| crystal | symmetry | case | theory | remark | volume [Å³ per atom] | lab value |
|---|---|---|---|---|---|---|
| rhombohedral As4Se3 (tetraarsenic triselenide) | R-3m | at a pressure of 1.5 GPa | DFT (LDA) | - | 21 | - |
| tetragonal TlHCl | I4/mmm | - | DFT (PBEsol) | doubtful: two programs disagree under PBEsol | 28 | - |
| trigonal TlKS | P3m1 | - | PBEsol+D3 | - | 31 | - |
| tetragonal SnCdNa2O4 | I-4 | - | DFT (PBEsol) | - | 16 | - |
| hexagonal LaScO3 (lanthanum scandium oxide) | P-6m2 | - | DFT (PBEsol) | - | 18 | LaScO3 (Pnma): volume = 13.31 Å³/atom (diffraction) |
| tetragonal Cu4Ti3 | I4/mmm | ε_biax = -2% in the (001) plane | PET-OMat-S (machine-learned potential) | - | 14 | unstrained Cu4Ti3 (I4/mmm): volume = 13.86 Å³/atom (diffraction) |
| Ti2Ta2SeS | Imma | - | rVV10 | - | 18 | - |
| rhombohedral TlNa2PBr6 | R-3 | - | DFT (PBEsol) | - | 32 | - |
| trigonal LaCa2O3 | P-3m1 | - | hybrid DFT (HSE06) | - | 15 | - |
| orthorhombic TiZr7C2N2 | Imm2 | - | DFT (PBEsol) | - | 16 | - |
| AlTe | R-3m | - | r2SCAN+rVV10 | - | 31 | - |
| trigonal AuMgBa2 | P3m1 | - | rSCAN | - | 45 | - |
| orthorhombic Al4NAs3 | Amm2 | ε_biax = +1.5% in the (001) plane | GFN1-xTB (tight binding) | doubtful: it relaxed to a cell whose proportions differ from the given one's by over 8% | 18 | - |
| CoAl2Cu | P4/mmm | - | DFT (PBEsol) | - | 12 | - |
| orthorhombic NbMo3 | Cmcm | - | r2SCAN+D3(BJ)-ATM+SOC | - | 16 | - |
| trigonal YLiSe2 | P-3m1 | - | DFT (PBEsol) | - | 22 | - |